[MACE-MPA-0 (machine-learned potential)] Li3Ti2SbO6 (C2/m) (remark: doubtful: it relaxed to a cell whose proportions differ from the given one's by over 8%): volume = 10.3 Å³ per atom
[revTPSS] ordered ZnSe0.5Te0.5 (Pmmm, No. 47) (remark: doubtful): density of states within about 0.4 eV of the Fermi level = 0.311 states/eV per atom
[GGA-PBE] manganese cobalt gallium germanide Mn3Co6Ga2Ge (P-3m1, No. 164), -3% uniaxial strain along [11-20] (remark: doubtful): density of states within about 0.4 eV of the Fermi level = 0.533 states/eV per atom, spin polarisation near the Fermi level = 62.11 %
[GGA-PBEsol] MnFePtNi (P4mm), -2.4% biaxial strain in the (110) plane, other dimensions held (remark: doubtful): energy relative to the unstrained cell = 21.84 meV/atom
[GGA-PBE] cesium cobalt bromide Cs3CoBr5 (I4/mcm, No. 140), spins alternating (101) planes: volume = 41.5 Å³ per atom [experimental value: Cs3CoBr5 (I4/mcm): volume 37.39 Å³/atom (diffraction)]
[WC] intermetallic FePt2Ni (P4/mmm, No. 123): density of states within about 0.2 eV of the Fermi level = 0.851 states/eV per atom, mean Fermi velocity = 3.465 10⁵ m/s, spin polarisation near the Fermi level = -53.53 %, largest spin moment on one atom = 3.136 μB
[DFT-LDA] CdZnSeTe (R3m, No. 160), +2.4% biaxial strain in the (10-10) plane, other dimensions held: energy relative to the unstrained cell = 11.62 meV/atom, mean in-plane stress, positive in tension = 2.728 GPa
[r²SCAN+D3(BJ)] beta-tetraphosphorus pentasulfide, at 1 GPa: lattice constant a = 6.252 Å, lattice constant b = 10.60 Å, lattice constant c = 6.486 Å, density = 2.440 g/cm³, mean distance to the nearest neighbour = 2.103 Å, shortest distance from P to its first shell of neighbours = 2.096 Å [experimental value: P4S5 (β, P21/m) at ambient pressure: density 2.26 g/cm³ (single crystal, X-ray density, X-ray diffraction)]
[GGA-PBE] indium oxide (C2/m, No. 12) (remark: without LO-TO splitting): top optical phonon = 612 cm⁻¹ [experimental value: In2O3 (Ia-3): highest zone-centre phonon 636 cm⁻¹ (at 10 K, by Raman spectroscopy, on a single crystal)]
[MACE-MPA-0 (machine-learned potential)] intermetallic Ni5Cu3Al4 (P3m1, No. 156), at 5 GPa: volume = 11.6 Å³ per atom
[GGA-PBE] MgNb2O6 (P-421m): lattice constant a = 4.759 Å, lattice constant c = 9.375 Å, density = 4.788 g/cm³, mean distance to the nearest neighbour = 1.935 Å, shortest distance from O to its first shell of neighbours = 1.835 Å, longest distance from O to its first shell of neighbours = 2.235 Å [experimental value: MgNb2O6 (magnocolumbite, Pbcn): density 4.99 g/cm³]
[PET-OMAD-S (machine-learned potential)] Ga4InP3As2 (Cm): energy of formation = -0.32 eV per atom
[HSE06@PBE] sodium magnesium arsenide NaMgAs (P4/nmm, No. 129), at 0.5 GPa: calculated band gap = 1.80 eV
[PET-OMat-S (machine-learned potential)] intermetallic Ag2CoAl (P3m1, No. 156): volume = 15.4 Å³ per atom
[GGA-PBE] HgZnSeTe (R3m, No. 160): bulk modulus = 41 GPa
[r²SCAN] HfSiO4 (P321): energy of formation = -3.24 eV per atom [experimental value: HfSiO4 (hafnon (zircon structure), I41/amd): formation enthalpy -2050.6 kJ/mol, or -3.5422 eV/atom (298 K, drop solution calorimetry)]